ordered Zr$_{0.5}$Ti$_{0.5}$N [P4/mmm] by DFT (PBEsol) -> atomic volume 10.7 Å3/atom
Ca$_{2}$TiSnO$_{6}$ [P4/mmm] by SevenNet-l3i5+D3(BJ) (machine-learned potential) -> atomic volume 12.4 Å3/atom
ordered WTiSi$_{1.5}$Ge$_{0.5}$ [Pmm2] by MS2 -> atomic volume 14.6 Å3/atom
AsNbTe$_{4}$ [Cmmm], at 0.5 GPa by DFT (PBE) -> atomic volume 31.0 Å3/atom
2H delafossite AgInO$_{2}$ by DFT (LDA) -> atomic volume 14.3 Å3/atom; vs observed: AgInO2 (R-3m): volume 14.63 Å³/atom (diffraction)
TiPt$_{3}$Si$_{4}$ [Pm] by PET-OMAD-S (machine-learned potential) -> atomic volume 15.0 Å3/atom
LuYO$_{3}$ [P3m1] by DFT (r2SCAN) -> atomic volume 12.9 Å3/atom
Cu [Fm$\bar{3}$m] by DFT (PBEsol) -> atomic volume 11.4 Å3/atom; vs observed: volume 11.81 Å³/atom (diffraction)